Simulation summary

- 1T-TaS2, +2.4% equibiaxial strain in (0001), other strain components zero: r2SCAN+D3(BJ) (remark: without LO-TO splitting) highest optical phonon frequency at Γ 369 cm⁻¹ [lab value: unstrained TaS2 (2H, P63/mmc): highest zone-centre phonon 400 cm⁻¹ (Raman spectroscopy)]
- ScSbS3 (R3c): GGA-PBEsol (remark: without LO-TO splitting) highest optical phonon frequency at Γ 336 cm⁻¹
- SnKFI2 (#11), (001) biaxial strain, ε = +3%: r2SCAN+D3(BJ) (remark: without LO-TO splitting) highest optical phonon frequency at Γ 414 cm⁻¹
- In2Ca2S5 (#164): DFT-LDA (remark: without LO-TO splitting) highest optical phonon frequency at Γ 417 cm⁻¹